Simulation summary

## CaNiN (space group P4/mmm), -0.8% uniaxial strain along [001]
MACE-MPA-0 (machine-learned potential) results
volume: 14.8 Å³ per atom
lab value: unstrained CaNiN (P42/mmc): volume = 14.98 Å³/atom (diffraction)